formula & symmetry & case & functional & remark & result & measured \\
\hline
NbCoCuIn & F-43m & Ru substituting for Co, 1 in 8 & HSE06 & doubtful: it includes the strain energy of another functional's geometry & substitution energy -0.75 eV & - \\
BeCdHg2Te4 & I-4 & - & PBEsol & - & mean electron effective mass 0.04 electron masses & - \\
Ni$_{6}$SnTe$_{2}$ & I4mm & - & HSE06 & - & density of states within about 0.2 eV of the Fermi level 0.419 states/eV per atom & - \\
CuAl$_{5}$ & P$\bar{3}$m1 & neutral Al vacancy (VAl) (site 2 of 3), 24-atom cell & r2SCAN & - & density of states within about 0.4 eV of the Fermi level 0.341 states/eV per atom & - \\
Cs$_{2}$MgSnTe$_{4}$ & I$\bar{4}$2m & (100) slab, 4.5 Å film & r2SCAN & - & ionization potential 5.35 eV & - \\
aluminium diboride & P6/mmm & - & vdW-DF-cx & - & density of states within about 0.4 eV of the Fermi level 0.125 states/eV per atom & - \\
Sr$_{2}$InSn & P2$_{1}$/m & - & HSE06 & doubtful: it includes the strain energy of another functional's geometry & formation energy -0.62 eV per atom & - \\
tantalum(IV) oxide & P2$_{1}$/c & (010) slab, 7.2 Å film & HSE06 & - & calculated smallest direct gap 1.306 eV & TaO2 (P42/mnm): band gap = 0.3 eV (film, spectroscopic ellipsometry) \\
elemental iron & R$\bar{3}$m & (0001) slab, 7.7 Å film & HSE06 & - & calculated band gap 0.00 eV & bulk Fe (phase not stated): band gap = 0 eV (a metal, no gap) \\
ordered Rb$_{0.5}$K$_{2.5}$P & P3m1 & (11$\bar{2}$0) slab, 14.1 Å film & PBEsol & - & electron affinity 2.24 eV & - \\
IrGe & Pnma & - & r²SCAN-L & doubtful: it includes the strain energy of another functional's geometry & formation energy -0.30 eV per atom & formation enthalpy = -66.2 kJ/mol, or -0.343 eV per atom (by direct synthesis calorimetry) \\
alpha-nickel(II) molybdate & C2/m & substitutional Pt impurity at the Mo site (PtMo) (site 1 of 2), 1 in 4 & r²SCAN+rVV10 & - & net spin moment of the cell 8 μB; largest spin moment on one atom 1.646 μB & - \\
Ca4MgIn3 & R-3m & Sn substituting for In (14-fold site), 1 in 12 & HSEsol & - & density of states within about 0.4 eV of the Fermi level 0.356 states/eV per atom & - \\
CaPtP & P-6m2 & (11-20) surface, 4.0 Å film & HSE06 & - & work function 4.15 eV & - \\
AuCu$_{2}$Zn & I$\bar{4}$m2 & (100) slab, 3.8 Å film & r2SCAN & - & surface energy 1.41 J/m² & - \\
BaWN$_{3}$ & P1 & substitutional S impurity at the N site (SN) (site 5 of 6), 1 in 18 & r2SCAN & - & calculated widest gap near the Fermi level 0.735 eV; calculated gap between filled and empty levels 0.000 eV & - \\